## HoKS2 [R-3m, no. 166]
r2SCAN+rVV10 results
average volume per atom: 25 Å³ per atom
measured: volume 25.39 Å³/atom (303 K, diffraction)

## Cs2TiVCl6 [P-3m1]
r2SCAN+U results
computed min. direct gap: 2.06 eV

## Cr2O3F [Cc, no. 9]
r2SCAN+U results
density: 4.75 g/cm3
DOS at the Fermi level: 0.232 per eV per atom

## CuLiI2 [P3m1, no. 156]
r2SCAN+rVV10 results
K0: 28 GPa